Simulation summary

formula; symmetry; case; method; remark; formation energy [eV/atom]; experiment
Al₆As₄SbP; C222, orthorhombic; -; r2SCAN; -; -0.57; -
InGaSb2; P3m1; -; PBEsol; -; -0.06; -
Al₃InN₄; Pmmm, orthorhombic; -; r2SCAN; -; -0.89; -
anhydrite (CaSO4); Cmcm; -; r2SCAN; -; -2.40; formation enthalpy -1434 kJ/mol (high-temperature oxide melt solution calorimetry)
SnO2; P6222; -; SevenNet-0 (machine-learned potential); -; -1.28; SnO2 (tetragonal, P42/mnm): formation enthalpy -1.9956 eV/atom (298 K)
ZrSiC₂; R3m, rhombohedral; -; PET-OMat-S (machine-learned potential); -; 0.03; -
SnSi₂; I4̄m2, tetragonal; -; PET-OMAD-S (machine-learned potential); -; 0.13; -
TiSSe; P3̄m1, trigonal; two-dimensional structure, 1 layer; PET-MAD-S 1.6 (machine-learned potential); doubtful: it includes the strain energy of another functional's geometry; -1.25; -
AlInGa₂Sb₄; Pm, monoclinic; -; revPBE+D3(BJ); -; -0.01; -
SnGeSe₂; Pmc2₁, orthorhombic; -; LDA; doubtful: it includes the strain energy of another functional's geometry; -0.30; -
Co2NiRuSi8; Pmm2; -; LDA; doubtful: it includes the strain energy of another functional's geometry; -0.48; -
Zn₂SeO; Cmmm, orthorhombic; -; SevenNet-l3i5 (machine-learned potential); -; -0.94; -
Na₃Pb₂; Cmmm, orthorhombic; -; LDA; -; -0.15; -
VSSe; P3m1; sheet, 1 layer; PET-OMat-S (machine-learned potential); doubtful: it includes the strain energy of another functional's geometry; -0.78; -
In₃Ga₂P₂As₃; R3m, rhombohedral; -; r2SCAN; -; -0.38; -
CrGe₂SeS₂; Immm, orthorhombic; -; PBEsol; -; -0.25; -